PBE+D3(BJ) predicts that gamma-indium monoselenide (pressure: 1.5 GPa) has a (V − V0)/V0 of -4.664 %.

LAK gives ThPd2Si2 (thorium palladium silicide) (I4/mmm, #139) a DOS within ~0.2 eV of EF of 0.419 states/eV per atom.

GFN1-xTB (tight binding) gives In3GaN4 (P63mc) (+2% biaxial strain in the (10-10) plane, other dimensions held) a total energy per atom referenced to zero strain of 7.367 meV atom⁻¹ and an average in-plane normal stress (+ tensile, − compressive) of 3.521 GPa.

LDA gives YAlZrO5 (yttrium aluminum zirconium oxide) (Amm2, #38) (pressure: 6 GPa) a hole effective mass (harmonic mean over directions) of 1.891 m_0.

vdW-DF-cx gives TaVWN3 (tantalum vanadium tungsten nitride) (Amm2, #38) (pressure: 1.5 GPa) a DOS within ~0.2 eV of EF of 0.409 states/eV per atom.

LDA gives BaSi6 (barium silicide) (Cmcm, #63) a mean atomic volume of 19.3 Å^3/atom. Experimentally, it has a volume of 19.84 Å³/atom (293 K, diffraction).

r²SCAN+rVV10 predicts that arsenic (Cmce, #64) (pressure: 0.5 GPa) (remark: doubtful: it relaxed to a cell whose proportions differ from the given one's by over 8%; without LO-TO splitting) has an ω_max(Γ) of 270 1/cm. As measured, As (orthorhombic, black phosphorus type, Cmce) at ambient pressure has a highest zone-centre phonon of 258 cm⁻¹ (Raman spectroscopy).

vdW-DF-C09 predicts that Sr2TiSnO6 (strontium titanium tin oxide) (I4/m, #87) (uniaxial [110] strain of +3%) has a calculated bandgap of 2.76 eV.